| crystal | space group | case | functional | remark | E$_{vac}$ − E$_{VBM}$ [eV] | expt. |
|---|---|---|---|---|---|---|
| AlGa$_{2}$P$_{2}$As(11$\bar{2}$0) slab | P3m1 | 7.8 Å film | rSCAN | - | 5.7 | - |
| tetragonal BaO$_{2}$(110) slab | I4/mmm | 16.0 Å film | WC | - | 3.2 | - |
| Sb$_{2}$STe$_{2}$ | C2/m | sheet, 1 layer | r²SCAN+D3(BJ) | - | 5.2 | - |
| VHfO$_{4}$(110) slab | I4$_{1}$md | 7.1 Å film | DFT (PBE) | - | 4.8 | - |
| wurtzite CdS(10$\bar{1}$0) slab | - | 10.7 Å film | HSE06@PBE | - | 6.6 | CdS (P63mc): ionisation energy = 7.26 eV (photoemission) |
| cubic double perovskite TaYBa$_{2}$O$_{6}$(110) slab | - | 6.0 Å film | DFT (PBEsol) | - | 5.0 | - |
| SiGe2N4 | P21/m | (010) surface, 6.0 Å film | DFT (PBEsol) | - | 6.3 | - |
| CuSi$_{2}$N$_{3}$(110) slab | Cmc2$_{1}$ | 14.2 Å film | DFT (r2SCAN) | - | 4.6 | - |
| GeSb$_{2}$Se$_{4}$ | R3m | sheet, 1 layer | hybrid DFT (HSE06) | doubtful | 5.0 | - |
| BaAu2PbO4 | C2/m | (010) surface, 3.8 Å film | DFT (r2SCAN) | - | 5.6 | - |
| PbBr$_{2}$(100) slab | P4$_{2}$/mnm | 17.6 Å film | DFT (PBEsol) | - | 6.5 | - |
| Si(111) slab | - | 9.4 Å film, hydrogen-capped | DFT (r2SCAN) | - | 5.0 | - |